First-principles data

- tetragonal AlZr [P4/mmm]: DFT-r2SCAN D_calc 5.112 g/cm3, nearest-neighbor distance averaged over all atoms 2.990 Å, unit cell dimension a 3.039 Å, unit-cell edge length c 4.159 Å, mean bond length between the Zr site and its 12 nearest neighbours 3.006 Å [expt.: AlZr (Cmcm): density = 5.02 g/cm³ (X-ray density, Guinier X-ray diffraction)]
- GeSi4 [R3m], +2% uniaxial strain along [0001]: SevenNet-0 (machine-learned potential) energy difference ΔE with respect to the unstrained lattice 3.036 meV per atom, longitudinal stress in uniaxial tension (+) or compression (−) 2.265 GPa
- Sr2CaF6 [Immm]: SevenNet-l3i5 (machine-learned potential) ΔH_f -3.97 eV atom⁻¹
- FeCo7 [Cmm2]: DFT-PBE longest center-to-vertex distance in the Co coordination polyhedron 2.523 Å
- LiNbO3 [C2/m], -0.8% uniaxial strain along [010]: DFT (LDA) V/N 11.3 Å^3/atom [expt.: unstrained LiNbO3 (R3c): volume = 10.62 Å³/atom (diffraction)]
- orthorhombic MoReSe8W2 [Pmm2]: PET-OMat-S (machine-learned potential) (remark: doubtful: it includes the strain energy of another functional's geometry) ΔH_f -0.48 eV atom⁻¹
- GaAlN2 [P4/mmm], -3% uniaxial strain along [001], other dimensions held: DFT-PBE minimum optical phonon frequency ω_min at the Γ point (imaginary modes negative) 216.0 cm^-1, direction-averaged optical dielectric constant 6.413 [expt.: Al0.5Ga0.5N (alloy, P63mc): electronic permittivity = 4.4 (film, in the basal plane, infrared ellipsometry)]
- Ge9Si5 [R3m], +1.6% biaxial strain in the (0001) plane, other dimensions held: GFN1-xTB (tight binding) energy difference ΔE with respect to the unstrained lattice 6.292 meV per atom, average in-plane stress (tensile positive) 2.554 GPa
- Zn2SSe [P3m1], +2.25% biaxial strain in the (0001) plane: DFT-PBEsol m_e* 0.14 mₑ
- calcite-type NNaO3: DFT-PBE (remark: doubtful) reciprocal of the direction-averaged inverse hole effective mass 7.101 mₑ
- ZrSnS4, sheet, on the lattice of TiSnS4: DFT-HSE06 (remark: doubtful: the step to a band edge, which was taken from another method's bands, may not hold here) theoretical VBM–CBM gap 0.88 eV
- AsMn2SbO6 [R3m], -3% biaxial strain in the (0001) plane: DFT-PBEsol net magnetization 0.80 μ_B/atom
- tetragonal Ba3O9TaZr2 [P4/mmm]: DFT-PBE D_calc 6.863 g/cm3, nearest-neighbor distance averaged over all atoms 2.257 Å, unit cell dimension a 4.197 Å, unit-cell edge length c 12.63 Å, mean bond length between the Zr site and its 6 nearest neighbours 2.114 Å
- Ti2IrPtSi4 [Pm], +1% uniaxial strain along [010], other dimensions held: DFT-PBE nearest-neighbor distance averaged over all atoms 2.412 Å, shortest Ti nearest-neighbour distance 2.386 Å, longest center-to-vertex distance in the Ti coordination polyhedron 2.804 Å
- hcp Cu, started as hcp: r²SCAN+D3(BJ) average DOS within approximately ±0.2 eV of the Fermi level 0.318 states/eV per atom, mean Fermi speed 10.01 10⁵ m/s
- ZrTaSiGe [Pmm2]: DFT-PBEsol ΔH_f -0.41 eV atom⁻¹
- cubic Be2CoHf [Fm-3m]: DFT-PBEsol compression modulus 163 GPa
- monoclinic GeNi2Si3Ti2 [Pm], -2% uniaxial strain along [100]: DFT-PBE unit cell dimension a 5.792 Å, unit-cell parameter b 2.938 Å, unit-cell edge length c 6.613 Å, D_calc 5.459 g/cm3, nearest-neighbor distance averaged over all atoms 2.405 Å, shortest Ni nearest-neighbour distance 2.281 Å
- tetragonal O9Pb3Ru2Sn [P4/mmm]: DFT-PBEsol V/N 12.7 Å^3/atom
- rhombohedral MgO6Sn2Zn [R3], on the lattice of MgZnGe2O6: DFT-r2SCAN reciprocal of the direction-averaged inverse hole effective mass 1.835 mₑ
- monoclinic CHf5N4 [C2/m]: DFT-PBEsol average DOS within approximately ±0.2 eV of the Fermi level 0.280 states/eV per atom
- monoclinic NiRuSi2 [P21]: MACE-MPA-0+D3(BJ) (machine-learned potential) (remark: without LO-TO splitting) maximum zone-center phonon frequency (no LO-TO splitting) 403 cm^-1
- monoclinic GeSiW [Cm], +3% uniaxial strain along [010]: DFT (LDA) (remark: doubtful) average DOS within approximately ±0.2 eV of the Fermi level 0.146 states/eV per atom
- orthorhombic S4SnTi [Imma], +1% uniaxial strain along [010]: DFT (LDA) energy difference ΔE with respect to the unstrained lattice 0.345 meV per atom, longitudinal stress in uniaxial tension (+) or compression (−) 0.538 GPa